Cs2Mg2(SO4)3 [P63] by DD-r²SCANH with spin-orbit coupling → theoretical bandgap energy 9.7 eV
CdBrCl [P3m1] by r²SCAN+rVV10 → enthalpy of formation -1.2 eV per atom
palmierite-type Sr<sub>3</sub>V<sub>2</sub>O<sub>8</sub> by DD-r²SCANH with spin-orbit coupling → theoretical bandgap energy 6.6 eV; vs experiment: band gap = 3.75 eV (powder, UV-vis diffuse reflectance)
oxygen-bridged dimer HO–Si(CH<sub>2</sub>)–O–Si–H on a surface strained by +0.5% by DFT-PBE → energy cost of strain and steric crowding 1.05 eV per dimer, ionization potential (IP) 4.00 eV
orthorhombic FeTe<sub>2</sub> by r²SCAN+rVV10 → magnetization M 0.0 μB per atom
B19 TiPt [Pmma] by r²SCAN+rVV10 → magnetization M 0.0 μB per atom
NbMoO<sub>5</sub>Cl [P2<sub>1</sub>] by r²SCAN+rVV10 → theoretical bandgap energy 2.4 eV
D022 VNi3 [I4/mmm] by DFT-PBE → theoretical bandgap energy 0.0 eV
CuGaO<sub>2</sub> doped to 10^18 cm⁻³ with magnesium, grown at 910 °C in 10^0 bar of hydrogen with anion and copper shares of 0.7 and 1 respectively, and subsequently annealed at 600 °C by our DFT code (r²SCAN) (remark: hydrogen from H2 or its compound with the anion, whichever gives it the lower chemical potential) → common logarithm of the number of holes per cubic centimeter 19.69, compensating charge density (log10 of the value in cm⁻³) 14.64, supersaturation in energy terms -1.17 eV
sodium vanadium sulfide Na<sub>3</sub>VS<sub>4</sub> [P-42<sub>1</sub>c] by DFT-r2SCAN → V/N 22 Å^3/atom
SiFBr<sub>2</sub>(CH<sub>3</sub>) system under study by VASP (PBE-MBD) → lattice energy 44.6 kJ/mol
(20-1)-oriented RhIr<sub>2</sub>Te<sub>2</sub>Se<sub>4</sub> surface [C2/m] by PET-MAD, on a structure that it relaxed and DFT didn't → O adsorption energy from a machine-learned potential (structure relaxed with the same potential) 1.80 eV, energy of adsorption of OH from a machine-learning force field (MLFF) at the MLFF-relaxed geometry 0.19 eV, ΔE_O* − ΔE_OH* (ML potential, structure optimized with the same potential) 1.61 eV
threefold vacancy beside Ti and Mg in polar HfO2 at Δμ(O) = −4 eV by DFT-HSE06 → trap depth E<sub>t</sub> for the first electron 2.72 eV, effective Hubbard U of the defect 1.26 eV, E<sub>binding</sub> 1.95 eV
YRe<sub>2</sub>BC [Cmcm] by DFT-r2SCAN → V/N 14 Å^3/atom
strontium cadmium bromide SrCd<sub>2</sub>Br<sub>6</sub> [R-3] by vdW-DF3-opt2 → calculated density 4.72 g/cm3
lithium magnesium iron phosphide LiMgFe<sub>4</sub>P<sub>4</sub> [P-3m1] by DFT-r2SCAN → magnetization M 0.0 μB per atom
Hf2Hg [I4/mmm], (103) surface by r²SCAN+rVV10 → surface energy σ 1.9 J m-2
cadmium zirconium molybdenum sulfide CdZrMo<sub>2</sub>S<sub>6</sub> [P6<sub>3</sub>/mcm] by DFT-r2SCAN → calculated density 5.08 g/cm3, signed distance to the hull of all other phases (positive above) 47 meV per atom, cohesive energy E<sub>c</sub> 4.67 eV per atom
In(SeO<sub>4</sub>)(OH) [P-1], gap: HSE06 by the Bethe-Salpeter equation (on r²SCAN's bands) → BSE binding energy of the lowest singlet exciton 0.874 eV, splitting between the lowest singlet and the lowest bright exciton 464 meV, total oscillator strength density of the lowest-lying bright exciton 0.15 per nm³, oscillator strength f of the lowest-energy bright exciton, maximized over light polarization 0.5 per nm³, singlet–triplet energy gap ΔE<sub>ST</sub> 378.6 meV
CrGeTe<sub>2</sub> [P4/mmm] by r²SCAN+rVV10 → maximum local magnetic moment 3.87 μB, saturation magnetisation μ_0M_s 0.48 T, Fermi-level spin polarization magnitude 100 %, min(E<sub>non</sub>-FM) − E<sub>FM</sub> 38 meV per magnetic atom
intermetallic Y<sub>2</sub>ThCu<sub>4</sub> [Imm2] by DFT-r2SCAN → enthalpy of formation -0.2 eV per atom
cobalt iridium boride Co<sub>15</sub>Ir<sub>8</sub>B<sub>6</sub> [Fm-3m] by DFT-r2SCAN → V/N 11 Å^3/atom
ytterbium palladium antimonide YbPdSb [Pnma], (210) surface plane by RPBE → E<sub>ads</sub>(C) from RPBE 3.52 eV
BaSr2Pd3 [Cmcm] by r²SCAN+rVV10 → V/N 28 Å^3/atom